{"compound": "TaVCu6Zn4", "space_group": "I4/mmm", "system": "at 10 GPa", "method": "r2SCAN+SOC", "mean atomic volume [Å3/atom]": 12.1}
{"compound": "CdMgRb2As2", "space_group": "P-4m2", "method": "r²SCAN", "mean atomic volume [Å3/atom]": 29.1}
{"compound": "Al2Cu2ZrY", "space_group": "P-6m2", "method": "SOGGA11", "mean atomic volume [Å3/atom]": 19.4}
{"compound": "lithium fluorosulfate (LiSO3F)", "space_group": "C2/m", "method": "rVV10", "mean atomic volume [Å3/atom]": 12.7, "measured": "volume = 13.50 Å³/atom (diffraction)"}